Simulation summary

- RbAgPuS$_{3}$ [P2$_{1}$/m]: r²SCAN+rVV10 V/N 26.6 Å^3/atom
- Ti$_{2}$OsPdSb$_{2}$ [I-42d]: r2SCAN V/N 19.5 Å^3/atom
- Ta2Cr3Cu [P63/mmc]: r2SCAN V/N 13.6 Å^3/atom
- WO(PO$_{4}$) [C2/c]: r²SCAN+U V/N 12.3 Å^3/atom [expt.: WO(PO4) (Pna21): volume = 13.67 Å³/atom (diffraction)]
- CoNiAs [P4/nmm]: r2SCAN V/N 12.3 Å^3/atom
- Ce$_{2}$Rh$_{2}$Ga [C2/c]: r2SCAN V/N 20.9 Å^3/atom
- Au$_{5}$Sn$_{7}$ [C2/m]: r2SCAN V/N 24.3 Å^3/atom
- ScMn$_{2}$Ga$_{4}$ [I4/mmm]: r2SCAN V/N 15.6 Å^3/atom
- LaScCo$_{10}$ [Pmmm]: r2SCAN V/N 13.9 Å^3/atom
- CaSb$_{2}$F$_{12}$ [C2]: r²SCAN+rVV10 V/N 14.0 Å^3/atom
- Ca$_{2}$Pt$_{3}$CuGa$_{4}$ [P-4m2]: r2SCAN V/N 18.5 Å^3/atom
- TaWCrMn [F-43m]: r2SCAN V/N 13.8 Å^3/atom